tetragonal MgBaAsF (P4/nmm, #129) (at 600 K) was studied in r²SCAN, where its frequency at which the normalised accumulated lattice thermal conductivity for 100 nm crystallites reaches 50% equals 71 1/cm and its frequency at which the normalised accumulated lattice thermal conductivity for 100 nm crystallites reaches 90% equals 243 1/cm.

triclinic InAsO4·H2O (P-1, #2) (at 300 K) was studied in r²SCAN, where its frequency at which the normalised accumulated lattice thermal conductivity for 100 nm crystallites reaches 50% equals 64 1/cm and its frequency at which the normalised accumulated lattice thermal conductivity for 100 nm crystallites reaches 90% equals 149 1/cm.

tetragonal Ir3MoTi4 (I4/mmm, #139) was studied in r²SCAN, where its critical temperature T_c (Coulomb pseudopotential μ* = 0.10) equals 1.3 K and its critical temperature T_c (Coulomb pseudopotential μ* = 0.16) equals 0.33 K.

triclinic AlSrSi5O2N7 (P1, #1) was studied in r²SCAN (remark: signs depend on the cell's orientation), where its second-order nonlinear coefficient d13 equals -0.40 pm/V, its second-order nonlinear coefficient d33 equals 0.13 pm/V, its second-order nonlinear coefficient d11 equals -0.11 pm/V and its second-order nonlinear coefficient d14 equals -0.04 pm/V.

monoclinic Ti7Zr5O24 (P2, #3) was studied in r²SCAN, where its theoretical electronic band gap equals 3.30 eV.

Mobile holes (h⁺) in orthorhombic Mg3Cs4H10 (Cmce, #64) was studied in HSE06+SOC, where its S (900 K, doping 1e+18 cm⁻³) equals 768 uV/K, its S (900 K, doping 1e+19 cm⁻³) equals 570 uV/K, its S (900 K, doping 1e+20 cm⁻³) equals 372 uV/K and its S (900 K, doping 1e+21 cm⁻³) equals 175 uV/K.

Within r²SCAN, Ga5As3S3 (Pmm2) (at 600 K) is found to have a median group speed of heat-carrying modes in the direction of best heat conduction of 2.0 km/s and a κ-weighted median phonon lifetime for transport along the most conductive direction of 19 ps.

Within r²SCAN, orthorhombic neptunium (Pnma, #62) is found to have a (1/ρ)(dρ/dT) at room temperature of 0.35 % per K, an electrical resistivity at 77 K of 15 μΩ cm, an electrical resistivity ρ at room temperature of a 8 nm wire oriented along the most favourable of the three axes of 87 μΩ cm, an electronic mean free path λ at room temperature weighted by contribution to the current of 1.8 nm, a Drude relaxation time at room temperature of 9.5 fs and a κ_el at room temperature from the Wiedemann–Franz relation of 9.0 W/(m·K).

orthorhombic Sr2LiNH2 (Pnma, #62) (at 300 K) was studied in r²SCAN, where its frequency at which the normalised accumulated lattice thermal conductivity for 100 nm crystallites reaches 50% equals 62 1/cm and its frequency at which the normalised accumulated lattice thermal conductivity for 100 nm crystallites reaches 90% equals 156 1/cm.

Mobile holes (h⁺) in monoclinic AuGeP (C2, #5) was studied in HSE06+SOC, where its S (600 K, doping 1e+18 cm⁻³) equals 562 uV/K, its S (600 K, doping 1e+19 cm⁻³) equals 382 uV/K, its S (600 K, doping 1e+20 cm⁻³) equals 207 uV/K and its S (600 K, doping 1e+21 cm⁻³) equals 84 uV/K.

tetragonal samarium chromate(V) (I4122, #98) was studied in r2SCAN+U, where its volume per atom equals 13.9 Å3/atom. Experiment gives SmCrO4 (I41/amd) a volume of 13.88 Å³/atom (diffraction).

orthorhombic Zr2Se (Pnnm, #58) was studied in r²SCAN (remark: without LO-TO splitting), where its highest optical phonon frequency at Γ equals 249 1/cm.